Experiment gives WO3 (P21/c) a smallest direct gap of 3.5 eV (direct optical gap, photoelectrochemical). When WO3 (Pbca) is calculated with HSE06@PBE, the calculated E_g^dir is 3.029 eV.
We ran r2SCAN on YLuAl2O6 (Pmma) and found that its calculated band gap is 5.09 eV.
When double perovskite Ba2FeWO6 (#225) is calculated with MACE-MPA-0 (machine-learned potential), the compression modulus is 114 GPa.
We ran PBEsol on orthorhombic MgZnO2 (#31) (-1% (001) biaxial strain) and found that its static ε_r is 7.2.
Measurements on Ge2N2O (Cmc21) find a = 9.312, b = 5.755, c = 5.105 Å (time-of-flight neutron diffraction, on the paper's own axes). We ran PBEsol on orthorhombic Ge2N2O (#36) and found that its cell length a is 9.340 Å, its b-axis lattice constant is 5.783 Å, its c-axis lattice parameter is 5.127 Å, its theoretical density is 4.540 g/cm^3 and its avg. NN distance r_NN is 1.790 Å.
When trigonal MoReS3Se (#156) (-3% (0001) biaxial strain) is calculated with PBE+D3(BJ), the cell length a is 3.041 Å, the c-axis lattice parameter is 12.62 Å, the theoretical density is 7.515 g/cm^3, the avg. NN distance r_NN is 2.408 Å, the shortest Re nearest-neighbour distance is 2.358 Å and the distance from Re to its farthest first-shell neighbor is 2.593 Å.
We ran r2SCAN on tetragonal YSc2InN4 (#139) (shear strain of +6.75% between the [110] and [001] directions) (remark: without LO-TO splitting) and found that its highest-frequency Γ mode without LO–TO splitting is 539 cm⁻¹.
We ran MACE-MPA-0 (machine-learned potential) on Si5C4Ge (R3m) (remark: doubtful: it includes the strain energy of another functional's geometry) and found that its E_f is -0.04 eV per atom.
When tetragonal bilayer strontium ruthenate (#139) (uniaxially strained by +1% along [100]) is calculated with PBE (remark: doubtful), the strain energy is 0.950 meV per atom.
We ran PBE on rhombohedral Fe3AlO6 (#146) (uniaxially strained by +0.8% along [0001]) and found that its reciprocal of the direction-averaged inverse hole effective mass is 1.329 m₀, its highest spin magnetic moment among all atomic sites is 3.772 Bohr magnetons, its strain energy is 0.394 meV per atom and its stress along the uniaxial loading direction (positive for tension) is 1.841 GPa.
We ran LDA on tetragonal CsSn4As3 (#123) and found that its calculated band gap is 0.00 eV.
We ran r2SCAN+rVV10 on trigonal PbMg2SSe2 (#164) and found that its cell volume per atom is 22.1 A^3/atom.